First-principles data

When In₂Al₂Se₃Te₃ [#6] is calculated with PBE+D3(BJ), the V/N is 27 Å³/atom.
When PbGe3 [P3m1] is calculated with DFT-PBEsol, the V/N is 27 Å³/atom.
We ran DFT-PBE on AlGa₅As₆ [#157] and found that its V/N is 24 Å³/atom.
We ran revPBE on Hg₄SeS₃ [#215] and found that its V/N is 29 Å³/atom.
We ran PET-OMAD-S (machine-learned potential) on SiGe [#225] and found that its V/N is 17 Å³/atom.
When C40 VSi2 [P6422] is calculated with CHGNet 0.3.0 (machine-learned potential), the V/N is 13 Å³/atom. Measurements on it find a volume of 12.82 Å³/atom (diffraction).
We ran PBE+D3(BJ) on 3R-niobium diselenide and found that its V/N is 21 Å³/atom. Experimentally, it has a volume of 21.62 Å³/atom (diffraction).
We ran DFT-PBEsol on B2 ScAg [#221] and found that its V/N is 19 Å³/atom. When it is measured, the volume is 19.86 Å³/atom (diffraction).